- monoclinic lithium orthovanadate (P2/c), -2% strain applied along the [010] axis: DFT (PBEsol) mean atomic volume 8.2 Å^3/atom [measured: unstrained Li3VO4 (Pmn21): volume 10.65 Å³/atom (diffraction)]
- orthorhombic Mn3FeV2Al2 (Fmmm): r2SCAN meta-GGA (remark: doubtful; without LO-TO splitting) highest phonon wavenumber at q = 0 (without LO–TO splitting) 370 cm-1